Mo2RuIr5Al4 in I4/mmm (-1.6% uniaxial strain along [100]) was studied in r²SCAN, where its density of states within about 0.4 eV of the Fermi level equals 0.290 states/eV per atom, its energy relative to the unstrained cell equals 4.160 meV/atom and its uniaxial stress, positive in tension equals -6.000 GPa. Li3Zr3PdPt2Ga3 in Imm2 was studied in r²SCAN, where its highest zone-centre vibration of the computed cell equals 403.0 cm⁻¹ and its energy of mixing from LiZrPtGa and LiZrPdGa in the F-43m structure equals 0.455 meV/atom. Within PET-OMat-S+D3(BJ) (machine-learned potential), Ga3NAs2 in I-4m2 (remark: without LO-TO splitting) is found to have a top optical phonon of 440 cm⁻¹. Within GGA-PBEsol, SnGe5Se5Te in P3m1 (at 1 GPa) (remark: without LO-TO splitting) is found to have a top optical phonon of 192 cm⁻¹. Within PBEsol+D3(BJ), CsRbLi4Cl6 in C2/m is found to have an energy of formation of -2.04 eV per atom. PtNi3O6 in R3 was studied in GGA-PBEsol, where its bulk modulus equals 224 GPa. Within GGA-PBEsol, K2Li2ThO4 in C2/m is found to have an elastic Debye temperature of 300.7 K. IrRhZnAl in F-43m (-1.6% biaxial strain in the (110) plane) was studied in r²SCAN, where its density equals 12.32 g/cm³, its mean distance to the nearest neighbour equals 2.544 Å, its shortest distance from Al to its first shell of neighbours equals 2.542 Å, its longest distance from Al to its first shell of neighbours equals 2.597 Å and its strain normal to the (110) plane equals 1.181 %. Ta3ZrVN5 in P3m1 was studied in r2SCAN-L, where its volume equals 10.7 Å³ per atom. BaMg2P2O8 in R-3 was studied in SevenNet-0 (machine-learned potential) (remark: without LO-TO splitting), where its top optical phonon equals 1125 cm⁻¹. ZnGeS2 in P3m1 was studied in revM06, where its calculated band gap equals 3.42 eV. Within HSE, bcc Mo (-1.6% equibiaxial strain in (110)) is found to have a density of states within about 0.2 eV of the Fermi level of 0.446 states/eV per atom and a mean Fermi velocity of 9.811 10⁵ m/s. Li3IrO4 in Cmmm was studied in OFR2 (remark: not the ground state), where its density of states within about 0.2 eV of the Fermi level equals 0.120 states/eV per atom, its spin polarisation near the Fermi level equals -57.67 % and its largest spin moment on one atom equals 1.016 μB. Within r²SCAN, NaCu2AsTe4 in I-42m is found to have a calculated band gap of 0.32 eV. TaNi2Si2 in I4/mmm was studied in HSEsol, where its calculated band gap equals 0.00 eV. Sr2AgAs in Fm-3m was studied in BEEF-vdW, where its shear modulus (Hill average) equals 22.42 GPa, its Young's modulus (Hill average) equals 55.06 GPa, its elastic constant C11 equals 80.01 GPa, its elastic constant C12 equals 10.58 GPa and its elastic constant C44 equals 16.61 GPa. BeCdSeTe in Pmm2 (+1% [001] uniaxial strain) was studied in LDA, where its calculated band gap equals 0.79 eV. RbNbS2 in P-6m2 was studied in RPA@r2SCAN, where its energy of formation equals -1.39 eV per atom. Measurements on CdTe (F-43m) at ambient pressure find a linear thermal expansion coefficient of 4.9 10⁻⁶/K (300 K). zinc-blende CdTe in F-43m (at 1 GPa) was studied in GGA-PBEsol (remark: doubtful: two programs disagree under PBEsol), where its mean linear thermal expansion coefficient at 300 K equals 2.991 10⁻⁶/K. AlP in P4_2/mnm was studied in r2SCAN+D3(BJ)-ATM, where its volume equals 21.3 Å³ per atom. Experimentally, Ba2LaRuO6 (P-1) has an ordered moment of 1.96 μB (powder, for Ru, neutron diffraction). Within GGA-PBEsol, Ba2LaRuO6 in R-3 (remark: not the ground state; doubtful: differences from other cells or methods may come from unequal k-meshes, smearings or other settings) is found to have a largest spin moment on one atom of 1.486 μB. Within PET-OMAD-S (machine-learned potential), ZrSi in Pm-3m is found to have an energy relative to the Cmcm structure of 570.7 meV/atom. CaZnAl6 in P4/mmm was studied in vdW-DF-cx, where its density of states within about 0.2 eV of the Fermi level equals 0.300 states/eV per atom. Within HSE, Cd5SSe3Te in I4mm is found to have a calculated band gap of 0.00 eV.